Computed values

| Crystal | Symmetry | Case | Theory | Remark | Result | measured |
|---|---|---|---|---|---|---|
| bixbyite diindium trioxide | - | fluorine-for-oxygen substitution | HSE06 hybrid DFT | - | trap level Et − Ev (+/0) 2.57 eV; trap depth Ec − Et (+/0) 0.03 eV | - |
| rock-salt PbTe | Fm-3m | (210) surface, ending in PbTe over PbTe, from the bulk band edges | HSE06 hybrid DFT | - | conduction band minimum below the vacuum level 3.7 eV | PbTe (Fm-3m): electron affinity 4.6 eV (photoemission) |
| Ba3Pd20O40 | Cm | - | r2SCAN meta-GGA | - | nearest-neighbour Pd–O distance 1.97 Å; nearest-neighbour Ba–O distance 2.72 Å | - |
| Sr4Hf3SnO12 | P-1 | oxygen vacancy, lattice site 2i, frac. coords [0.43, 0.51, 0.75] | HSE06 hybrid DFT | further charges may be stable | trap level Et − Ev (2+/0) 2.99 eV; trap depth Ec − Et (2+/0) 2.94 eV | - |
| NaMo6Cl13 | P-1 | (01-1) face, terminated by Na (out of NaCl), with Cl (out of NaCl) and Cl beneath | r2SCAN+U+rVV10 | - | mean of the two principal surface stresses (tension positive) -0.1 N/m | - |
| Zr3P | P42/n | (001) face, terminated by P (out of ZrP), with Zr (out of ZrP), Zr, Zr, Zr, Zr and ZrP beneath | r2SCAN meta-GGA | - | change in distance of the outermost P atoms from the slab midplane on relaxation -0.17 Å | - |
| C12H8Ag2N4 | C2/c | (100) surface, ending in half a plane of Ag over N, from the bulk band edges | HSE06 hybrid DFT | - | ionization energy 6.2 eV | - |
| anatase (titanium(IV) oxide) | - | yttrium-for-titanium substitution complexed with an yttrium-for-titanium substitution | r2SCAN meta-GGA | the host may rearrange around Y_Ti–Y_Ti(+1); the host may rearrange around Y_Ti(+1) | pairing energy for (Y_{Ti}–Y_{Ti}) (q = +1) from Y_{Ti} (q = 0) + Y_{Ti} (q = +1) (isolated defects minus complex) -0.03 eV | - |